First-principles data

Task: estimate the PBEsol result for VTlN2 in Fd-3m.
Answer: Poisson's ratio (Hill average) 0.408, longitudinal speed of sound in a polycrystal 4.647 km/s, transverse speed of sound in a polycrystal 1.834 km/s and elastic Debye temperature 239.8 K

Q: What does r2SCAN give for NiCu2Sn4 in R-3m (-4.5% biaxial strain in the (0001) plane)?
A: The density of states within about 0.2 eV of the Fermi level is 0.387 states/eV per atom, the energy relative to the unstrained cell is 42.02 meV/atom and the mean in-plane stress, positive in tension is -7.595 GPa.

Q: What does HSE06+D3 give for W2TiO8 in P-3m1 (on the lattice of ZrW2O8)?
A: The electron effective mass is 0.92 electron masses.

Task: estimate the MACE-MPA-0 (machine-learned potential) result for Fe2CrTiTa4 in P4/mmm.
Answer: elastic constant C44 84.48 GPa, Poisson's ratio (Hill average) 0.336, longitudinal speed of sound in a polycrystal 5.149 km/s, transverse speed of sound in a polycrystal 2.557 km/s and elastic Debye temperature 344.2 K

Q: What does PBEsol give for Sc4SbTe3 in Fmmm?
A: The density of states within about 0.4 eV of the Fermi level is 0.656 states/eV per atom.

Q: What does rVV10 give for C3Br3N3 in C2/c (remark: without LO-TO splitting)?
A: The highest zone-center phonon is 1412 cm⁻¹.
In the lab, C3Br3N3 (Pmmn) shows a highest zone-centre phonon of 2190 cm⁻¹ (polycrystal, 78 K, Raman).

Q: What does HSE06 give for Pb2S3 in P21/c?
A: The volume is 25.8 Å³ per atom.

Q: What does mTASK give for Al in Fm-3m?
A: The density of states within about 0.2 eV of the Fermi level is 0.280 states/eV per atom and the mean Fermi velocity is 17.33 10⁵ m/s.

Q: What does OFR2 give for Ga2NiMgCa in P4/mmm (at 6 GPa)?
A: The theoretical band gap is 0.00 eV.

Q: What does PBEsol give for CaTi2O4 in Cmcm (+1% biaxial strain in the (001) plane)?
A: The volume is 10.7 Å³ per atom.
In experiments on unstrained CaTi2O4 (Cmcm), the volume is 10.87 Å³/atom (diffraction).

Q: What does PBEsol give for InCoTiHf in P4mm (-2% uniaxial strain along [110])?
A: The density of states within about 0.2 eV of the Fermi level is 1.156 states/eV per atom, the mean Fermi velocity is 2.039 10⁵ m/s, the spin polarisation near the Fermi level is 5.18 %, the largest spin moment on one atom is 0.616 μB, the energy relative to the unstrained cell is 1.722 meV/atom and the uniaxial stress, positive in tension is -1.599 GPa.

Task: estimate the PBEsol result for In6P3AsSb2 in P3m1.
Answer: shear modulus (Hill average) 24.35 GPa, Young's modulus (Hill average) 63.52 GPa, elastic constant C11 89.85 GPa, elastic constant C12 38.92 GPa, elastic constant C13 31.50 GPa and elastic constant C33 103.0 GPa